DFT results

* Na2ScO6Br (space group R-3): rVV10 bulk modulus 115 GPa
* Pb7Ge4Si (space group P3m1): PET-OMat-S (machine-learned potential) lowest optical phonon at the zone centre (negative if imaginary) 10.39 cm⁻¹
* AlB3N4 (space group P-43m), uniaxial strain ∥ [110]: -1.5%, transverse dimensions constant: DFT (r2SCAN) energy relative to the unstrained cell 3.726 meV/atom, uniaxial stress, positive in tension -10.87 GPa
* TaVMoS6 (space group P3m1): rVV10+SOC net magnetic moment 0.10 μB per atom
* NbMoCu2Al4 (space group P-4m2): HSE12s theoretical band gap 0.00 eV
* Ba2F5 (space group Ibam): DFT (PBEsol) lowest optical phonon at the zone centre (negative if imaginary) 73.41 cm⁻¹
* IrRhAl2 (space group Cmme): LDA (VWN) density of states within about 0.2 eV of the Fermi level 0.499 states/eV per atom
* GaB3As2BiSb (space group Cm): PET-OMat-S (machine-learned potential) (remark: without LO-TO splitting) highest zone-center phonon frequency 609 cm⁻¹
* Zn3Si (space group Pmmm), with the lattice vectors of Cu3Si: DFT (r2SCAN) density of states within about 0.2 eV of the Fermi level 0.253 states/eV per atom, mean Fermi velocity 14.17 10⁵ m/s, Drude plasma energy (mean over directions) 12.08 eV, resistivity times mean free path, ρλ (mean over directions) 5.641 10⁻¹⁶ Ω m²
* Sr2IrRuFe2Si4 (space group C222): DFT (r2SCAN) density of states within about 0.2 eV of the Fermi level 0.443 states/eV per atom, spin polarisation near the Fermi level -27.12 %, largest spin moment on one atom 1.787 μB
* RbIO3 (rubidium iodate) (space group R3m): hybrid DFT (HSE06) volume 19.3 Å³ per atom [observed: RbIO3 (Pm-3m): volume 18.47 Å³/atom (diffraction)]
* B19 VPt (space group Pmma), +1.5% uniaxial strain along [001]: LAK volume 14.5 Å³ per atom [observed: unstrained VPt (P4/mmm): volume 14.08 Å³/atom (diffraction)]
* ZrAg5 (space group Cmmm): hybrid DFT (HSE06) bulk modulus 94 GPa
* ordered BeZn0.5Cd0.5S2 (space group Pc): hybrid DFT (HSE06) density 3.744 g/cm³, mean distance to the nearest neighbour 2.190 Å, lattice constant a 6.071 Å, lattice constant b 6.351 Å, lattice constant c 9.608 Å, β of the conventional cell 129.1 °
* CdBeSSe (space group Pmn21): hybrid DFT (HSE06) theoretical band gap 2.98 eV
* SnS2 (tin disulfide) (space group R-3m): rVV10 volume 23.6 Å³ per atom